First-principles data

We ran SevenNet-l3i5 (machine-learned potential) on thortveitite-type In2Ge2O7 (space group No. 12) (at 7.5 GPa) and found that its volume per atom is 12.8 Å3/atom. Measurements on In2Ge2O7 (C2/m) at ambient pressure find a volume of 12.73 Å³/atom (300 K, diffraction).
We ran PBE+D3(BJ) on rhombohedral Y2Se3 (space group No. 166) and found that its volume per atom is 27.5 Å3/atom.
When RbMgVF6 (space group Imma) is calculated with PBE+U, the volume per atom is 15.9 Å3/atom.
We ran DFT (LDA) on Sc3CoC4 (space group Immm) (-2% uniaxial strain along [100]) and found that its volume per atom is 10.4 Å3/atom. Experiment gives unstrained Sc3CoC4 (Immm) a volume of 11.11 Å³/atom (293 K, diffraction).
When cubic YAg3 (space group No. 225) is calculated with SevenNet-0 (machine-learned potential), the volume per atom is 21.0 Å3/atom.
We ran PET-MAD-S 1.6 (machine-learned potential) on orthorhombic Ti2NbCo9 (space group No. 65) (+2.4% uniaxial strain along [100]) and found that its volume per atom is 11.4 Å3/atom.
We ran DFT (LDA) on CdSn3S4 (space group P4mm) and found that its volume per atom is 23.0 Å3/atom.
We ran DFT-PBE on HfTi3N4 (space group C2/m) (-2.4% biaxial strain in the (100) plane) and found that its volume per atom is 9.8 Å3/atom.
We ran revPBE on orthorhombic Ga3PAs2 (space group No. 44) and found that its volume per atom is 23.5 Å3/atom.
We ran rVV10 on cubic CaB6 (space group No. 221) (+0.8% biaxial strain in the (110) plane) and found that its volume per atom is 10.2 Å3/atom. Experiment gives unstrained CaB6 (Pm-3m) a volume of 10.17 Å³/atom (diffraction).
We ran DFT-PBEsol on orthorhombic VNbO4 (space group No. 65) (+0.5% biaxial strain in the (001) plane) and found that its volume per atom is 10.8 Å3/atom.
We ran DFT (LDA) on hexagonal CoAg (space group No. 187) and found that its volume per atom is 13.3 Å3/atom.
When trigonal SbTe (space group No. 164) is calculated with PET-OMAD-S (machine-learned potential), the volume per atom is 31.0 Å3/atom.
When rhombohedral BiFeO3 (-2% uniaxial strain along [0001]) is calculated with MACE-MPA-0 (machine-learned potential), the volume per atom is 12.9 Å3/atom. In experiments on unstrained BiFeO3 (R3c), the volume is 12.47 Å³/atom (295 K, diffraction).
When SnO (space group Fm-3m) is calculated with DFT-PBEsol, the volume per atom is 16.0 Å3/atom. Experimentally, SnO (P4/nmm) has a volume of 17.48 Å³/atom (diffraction).
We ran rigid-ion Morse (force field) on monoclinic Li2ZrO3 (space group No. 15) and found that its volume per atom is 10.1 Å3/atom.